First-principles data

[DFT-HSE06] SrCdZn2Si2 (space group P-3m1): heat of formation = -0.11 eV per atom
[MACE-MPA-0 (machine-learned potential)] Cu3ZrSc2 (space group P4/mmm, tetragonal): heat of formation = -0.22 eV per atom
[OFR2] Au2Zr (space group I4/mmm, tetragonal): heat of formation = -0.63 eV per atom
[SevenNet-l3i5 (machine-learned potential)] NbTaGe (space group Fmmm, orthorhombic): heat of formation = -0.37 eV per atom
[DFT-r2SCAN] FeS (space group P63/mmc): heat of formation = -0.14 eV per atom [experiment: FeS (α, P-62c): formation enthalpy -100 kJ/mol (298 K)]
[OFR2] SnHfGe2O8 (space group Cmmm, orthorhombic) (remark: doubtful: it includes the strain energy of another functional's geometry): heat of formation = -2.14 eV per atom
[DFT (LDA)] scheelite-type lanthanum orthoarsenate: heat of formation = -2.55 eV per atom [experiment: LaAsO4 (P21/c): formation enthalpy -1556.9 kJ/mol, or -2.6894 eV/atom (298 K)]
[AM05] AgSc (space group Cmcm, orthorhombic): heat of formation = -0.24 eV per atom [experiment: AgSc (Pm-3m): formation enthalpy -52.5 kJ/mol, or -0.272 eV/atom]
[DFT (LDA)] AlIn3N3P (space group P3m1, trigonal) (remark: doubtful: it includes the strain energy of another functional's geometry): heat of formation = -0.30 eV per atom
[DFT-r2SCAN] SnTlCsCl5Br (space group Imm2, orthorhombic): heat of formation = -1.48 eV per atom
[DFT (LDA)] In2AlNSb2 (space group I-4m2): heat of formation = 0.04 eV per atom
[DFT-PBEsol] ordered Ca0.8Ba0.2Te (space group I4/mmm, tetragonal): heat of formation = -1.64 eV per atom
[optB88-vdW] SrHN (space group I4mm, tetragonal): heat of formation = -0.84 eV per atom
[r2SCAN+rVV10] NiV3Ta2 (space group R-3m, rhombohedral): heat of formation = -0.16 eV per atom
[DFT-PBEsol] HfCs2Cl4Br2 (space group C2/m, monoclinic): heat of formation = -1.99 eV per atom
[DFT-PBEsol] AlIrBe4 (space group F-43m, cubic): heat of formation = -0.58 eV per atom